[PET-OMat-S (machine-learned potential)] Ti3Co3Ge2Si (P-62m): lowest q = 0 optical phonon frequency ν_opt (minus sign if imaginary) = 41.30 cm⁻¹
[PBEsol] tantalum titanium carbide (Ta2TiC3) (Immm): formation enthalpy = -0.81 eV/atom
[PBE+D3(BJ)] WNbSSe3 (P3m1), +3% biaxial strain in the (0001) plane: electronic density of states near the Fermi level (within about 0.2 eV) = 0.512 states/eV per atom, energy difference ΔE with respect to the unstrained lattice = 23.00 meV atom⁻¹, direction-averaged in-plane stress σip (positive for tension) = 6.073 GPa
[PBE] Sn2Pb3Se2Te3 (I4mm), +1.5% uniaxial strain along [110] (remark: doubtful: the k-points may have missed a band edge, or a crossing of bands): calculated VBM–CBM gap = 0.28 eV
[LDA] nickel disilicide (Fm-3m), +2.4% uniaxial strain along [001], other dimensions held: electronic density of states near the Fermi level (within about 0.2 eV) = 0.309 states/eV per atom, mean Fermi velocity ⟨vF⟩ = 7.032 10⁵ m/s
[LDA] fcc nickel, no spin (remark: doubtful): electronic density of states near the Fermi level (within about 0.4 eV) = 2.177 states/eV per atom
[PBEsol] tetragonal perovskite PTO: C44 = 56.53 GPa, ν_VRH = 0.259, longitudinal wave velocity of the polycrystalline aggregate = 4.236 km s⁻¹, shear sound speed (polycrystalline) = 2.417 km s⁻¹, Debye characteristic temperature from elastic data = 343.8 K; vs observed: C44 69 GPa (tetragonal), Poisson's ratio 0.2 (perovskite, ceramic, approximate), Debye temperature 337 K (polycrystal, calorimetric, specific heat)
[PBE] BiVO4 (Cmmm): formation enthalpy = -1.65 eV/atom